Computed values

| Crystal | Symmetry | System | Functional | Cell volume per atom [A^3/atom] | measured |
|---|---|---|---|---|---|
| Ag3CsSe2 | C2/m | - | r2SCAN+rVV10 | 26 | volume = 26.02 Å³/atom (diffraction) |
| TlSi6 | R-3m | no spin | r2SCAN+rVV10 | 22 | - |
| ZnNi2Tb2 | Immm | - | DFT (r2SCAN) | 18 | - |
| PtNi4Hf | F-43m | - | DFT (r2SCAN) | 13 | - |
| GeSeS | P2_1/c | - | r2SCAN+rVV10 | 28 | - |
| BiPd | Pmma | no spin | r2SCAN+rVV10 | 22 | BiPd (P63/mmc): volume = 22.04 Å³/atom (diffraction) |
| Zr3Ga4O12 | C2/m | - | hybrid DFT (HSE06) | 12 | - |
| Sc2ON | R-3m | - | DFT (r2SCAN) | 11 | - |
| Zr | C222_1 | - | DFT (r2SCAN) | 23 | Zr (Im-3m): volume = 23.72 Å³/atom (diffraction) |
| defect stannite Ga2HgS4 | - | - | DFT (r2SCAN) | 23 | Ga2HgS4 (I-4): volume = 22.21 Å³/atom (diffraction) |
| Be3ZnSe4 | P-43m | - | r2SCANh | 18 | - |
| Nb11PdSr8BaTl3O40 | Pm | - | r2SCANh | 14 | - |
| GaCo7Zr4 | Amm2 | - | DFT (r2SCAN) | 14 | - |
| AgPO3 | C2/c | - | DFT (r2SCAN) | 15 | AgPO3 (P21/c): volume = 13.24 Å³/atom (293 K, diffraction) |
| CuRu | Fd-3m | - | DFT (r2SCAN) | 13 | - |
| Zr2C | R-3m | no spin | r2SCAN+rVV10 | 17 | - |